Within rVV10, o-HfO2(1 0 0) (Pca21) (5.2 Å film) is found to have a valence band maximum below the vacuum level of 7.5 eV.
A 2D form of BiSb3S3Te3 (Cm) (1 layer) was studied in HSE06@PBE (remark: doubtful), where its valence band maximum below the vacuum level equals 5.6 eV.
The (001) surface of PbF2 (P212121) (4.0 Å film) was studied in HSEsol, where its valence band maximum below the vacuum level equals 7.5 eV.
ordered Si0.25Ge0.75(11-20) (R3m) (4.0 Å film, hydrogen-capped) was studied in DFT-PBE, where its valence band maximum below the vacuum level equals 5.0 eV.
A 2D form of hafnium tin platinum sulfide HfSnPt2S8 was studied in DFT-PBEsol, where its valence band maximum below the vacuum level equals 6.2 eV.
A 2D form of WSSe (P-3m1) (3 layers) was studied in HSE06@PBE (remark: doubtful), where its valence band maximum below the vacuum level equals 5.4 eV.
Within HSEsol, the (0 1 0) facet of scandium aluminum indium nitride Sc4AlInN6 (C2/m) (14.0 Å film) is found to have a valence band maximum below the vacuum level of 3.9 eV.
Within HSE06@PBE, a 2D form of ordered MoS0.5Se1.5 (P21/m) (1 layer) (remark: doubtful) is found to have a valence band maximum below the vacuum level of 5.4 eV.
A neutral Se-on-S antisite (site 2 of 3) in a sheet of SnSSe (27-atom cell) was studied in DFT-HSE06 (remark: doubtful), where its valence band maximum below the vacuum level equals 6.6 eV.
A 2D form of ZrSSe (P3m1) (5 layers) was studied in DFT (LDA) (remark: doubtful), where its valence band maximum below the vacuum level equals 6.0 eV.
SnGeSi(1 0 0) (C2/m) (6.2 Å film, hydrogen-capped) was studied in HSEsol, where its valence band maximum below the vacuum level equals 5.1 eV.
Within DFT-HSE06, the (0 1 0) facet of mercury zinc telluride Hg2ZnTe3 (Imm2) (20.0 Å film) is found to have a valence band maximum below the vacuum level of 5.4 eV.
Within DFT (LDA), the (1 0 0) facet of rubidium gallium fluoride RbGaF4 (I-4m2) (11.1 Å film) is found to have a valence band maximum below the vacuum level of 8.7 eV.
Within r²SCAN+rVV10, a 2D form of zirconium tin sulfide ZrSnS4 (P2/m) (3 layers) is found to have a valence band maximum below the vacuum level of 6.9 eV.
Within DFT-HSE06, Cd3SSe2(0 0 1) (Immm) (11.8 Å film) is found to have a valence band maximum below the vacuum level of 5.5 eV.
A 2D form of BiSb3Se3Te3 (Cm) (2 layers) was studied in DFT (LDA) (remark: doubtful), where its valence band maximum below the vacuum level equals 4.8 eV.
Within DFT (LDA), a 2D form of ordered MoS1.5Se0.5 (P21/m) (1 layer) (remark: doubtful) is found to have a valence band maximum below the vacuum level of 6.2 eV.
In experiments on Sb2Se3 (orthorhombic, Pbnm setting, Pnma), the ionisation energy is 5.13 eV ((100) face, XPS valence band edge and secondary electron cut-off). A sheet of Sb2Se3 (Pnma) (2 layers) was studied in PBE+D4, where its valence band maximum below the vacuum level equals 5.0 eV.
Within PBE+D3(BJ), a 2D form of BiSb3Te6 (Pm) (2 layers) is found to have a valence band maximum below the vacuum level of 4.7 eV.
Within HSE06@PBE, the (001) surface of GaAlS3 (C2/m) (6.9 Å film) is found to have a valence band maximum below the vacuum level of 7.3 eV.
ZnP2O6(0 0 1) (C2/c) (4.7 Å film) was studied in DFT-PBE, where its valence band maximum below the vacuum level equals 8.2 eV.
Al4C2Si(11-20) (R-3m) (3.6 Å film) was studied in DFT-PBE, where its valence band maximum below the vacuum level equals 4.4 eV.
Within DFT-PBE, Zn2SiO4 phase II(1 1 0) (12.4 Å film) is found to have a valence band maximum below the vacuum level of 7.7 eV.
Measurements on GaS (P63/mmc) find an ionisation energy of 6.5 eV. Within HSE06@PBE, a 2D form of β-GaS (2 layers) is found to have a valence band maximum below the vacuum level of 6.5 eV.
The (10-10) surface of CoF3 (R-3c) (4.4 Å film) was studied in DFT-PBE (remark: not the ground state), where its valence band maximum below the vacuum level equals 8.3 eV.
Within WC, pseudobrookite Ti2MgO5(0 0 1) (5.1 Å film) is found to have a valence band maximum below the vacuum level of 6.1 eV.
Within DFT-PBEsol, ordered Zr0.5Ti0.5O2(0 0 1) (C2/m) (19.4 Å film) is found to have a valence band maximum below the vacuum level of 8.3 eV.
CSi3(11-20) (P3m1) (8.4 Å film) was studied in DFT-PBEsol, where its valence band maximum below the vacuum level equals 4.6 eV.
In the lab, the (110) surface of ZnSe (F-43m) shows an ionisation energy of 6.82 eV ((110) face). Within HSE06@PBE, the (1 1 0) facet of zinc selenide ZnSe (12.2 Å film) is found to have a valence band maximum below the vacuum level of 6.4 eV.
Experimentally, Bi2Te3 (R-3m) has an ionisation energy of 5.3 eV (photoemission threshold). A sheet of Bi2Te3 (R-3m) (3 layers) was studied in revPBE+D3(BJ), where its valence band maximum below the vacuum level equals 4.6 eV.
Within PBEsol+D3(BJ), a (0001) slab of SiO2 (about 7 Å thick, with S for the outermost O) is found to have a valence band maximum below the vacuum level of 7.1 eV.
Experiment gives GaN (P63mc) an ionisation energy of 7.5 eV (p-type; sum of electron affinity and band gap). Within DFT-PBE, zinc-blende GaN(1 1 0) (9.7 Å film) is found to have a valence band maximum below the vacuum level of 5.8 eV.